We ran PET-MAD-S 1.6+D3(BJ) (machine-learned potential) on Ca₃Zn₃BiSb₂H₃ (R3, #146) and found that its volume is 19.4 Å³/atom.
When Mo₃Rh₅ (Amm2, #38) is calculated with HSE06 hybrid DFT, the volume is 14.0 Å³/atom.
We ran AM05 on Sr₄NiPtZn₂N₂ (I4/mmm, #139) and found that its volume is 21.4 Å³/atom.
When Cs₂SeS₂ (Cmc2₁, #36) is calculated with PET-OMat-S (machine-learned potential), the volume is 37.5 Å³/atom.
When Li₄ZnN₂ (R3̄m, #166) is calculated with r2SCAN meta-GGA, the volume is 10.2 Å³/atom.
We ran r2SCAN meta-GGA on B2 CoFe (Pm3̄m, #221) and found that its volume is 11.4 Å³/atom. Experiment gives CoFe (Pm-3m) a volume of 11.66 Å³/atom (diffraction).
We ran LAK on Mg₂AuAg (P4/mmm, #123) and found that its volume is 18.5 Å³/atom.
When V₃N₂ (R3̄c, #167) is calculated with rSCAN, the volume is 9.7 Å³/atom.
We ran GGA-PBEsol on half-Heusler TaFeSb (+1.6% equibiaxial strain in (111)) and found that its volume is 17.3 Å³/atom.
We ran GGA-PBEsol on AlBNAs (R3m, #160) and found that its volume is 12.4 Å³/atom.
We ran r2SCAN meta-GGA on Sc₄InSiC₂ (P6̄m2, #187) and found that its volume is 17.5 Å³/atom.
We ran DFT-LDA on LuGaO3 (R32) and found that its volume is 11.4 Å³/atom.
We ran DFT-LDA on InAl₃N₃As (R3m, #160) (-0.75% equibiaxial strain in (0001)) and found that its volume is 13.7 Å³/atom.
When SiGe3 (I-42d) is calculated with PET-OMAD-S (machine-learned potential), the volume is 22.0 Å³/atom.
When HfGaSi (Imma) is calculated with PET-OMat-S (machine-learned potential), the volume is 16.3 Å³/atom.
When rock-salt AlN (-1.2% equibiaxial strain in (001)) is calculated with WC, the volume is 8.2 Å³/atom. As measured, unstrained AlN (P63mc) has a volume of 10.43 Å³/atom (diffraction).
We ran SevenNet-0 (machine-learned potential) on W₂N (Pmmn, #59) and found that its volume is 12.3 Å³/atom.
When VNb2W3 (P4/mmm) is calculated with MACE-MPA-0 (machine-learned potential), the volume is 16.3 Å³/atom.
We ran revPBE0+SOC on Zn₅S₃SeTe (Imm2, #44) and found that its volume is 22.6 Å³/atom.
We ran GGA-PBEsol on Lu2O2Te (P-3m1) and found that its volume is 17.4 Å³/atom.
When Hf₃TaC₄ (P4/mmm, #123) is calculated with GGA-PBEsol, the volume is 11.9 Å³/atom.
We ran GGA-PBEsol on BaAgZn₂Ga (Imm2, #44) (P = 3 GPa) and found that its volume is 20.8 Å³/atom.
We ran DFT-LDA on Hf₂Si (I4/mcm, #140) (-1.2% equibiaxial strain in (001)) and found that its volume is 17.5 Å³/atom.
When Ag4CuIn (P3m1) is calculated with r2SCAN meta-GGA, the volume is 17.4 Å³/atom.